CoAl2Si2 in C2/m, (010) surface, 3.7 Å film by PET-OMat-S (machine-learned potential) => specific surface energy 1.37 J m⁻²
PtNi₅ in P4/mmm, (101) surface plane, 12.5 Å thick film by r2SCAN+rVV10 => electron work function 4.59 eV
hcp cobalt by r2SCAN meta-GGA => V/N 10.6 Å³ per atom; vs experiment: volume 11.07 Å³/atom (diffraction)
K₅HBr₄ in I4/mmm, (100) surface plane, 9.2 Å thick film by r2SCAN meta-GGA => specific surface energy 0.24 J m⁻²
Fe₆Pt₅Ni in Immm by EAM (force field) => compression modulus 194 GPa
Mn2FeCo in Pmm2, Cr substituting for Fe, 1 in 8 by r2SCAN meta-GGA => lattice parameter a 2.442 Å, lattice constant b 3.895 Å, cell length c 4.267 Å, mean dopant–neighbour distance over the 12 closest atoms 2.442 Å, change in average atomic volume 0.482 %
zinc silicate phase II, H replacing O, 1 in every 16 substituted by DFT (PBEsol) => total spin magnetic moment of the cell 1 μ_B, largest single-site spin moment (m_max) 0.071 μ_B
BaLa₂Co in R3m, Au replacing Co, 1 in every 7 substituted by HSE06 hybrid DFT => substitution energy -1.81 eV
La₂PbO₅ in Pbam by r2SCAN meta-GGA => E_form -2.71 eV atom⁻¹
Ca2Ag in I4/mcm by HSE06 hybrid DFT => DOS within ~0.4 eV of E_F 0.621 states/eV per atom
Li₂IrBr₄Cl₂ in P1̄ by optPBE-vdW => calculated E_gap 0.00 eV
Hf₄VGa₃ in I4/mcm, (100) surface plane, 10.4 Å thick film by HSE06 hybrid DFT (remark: doubtful: it includes the strain energy of another functional's geometry) => specific surface energy 1.98 J m⁻²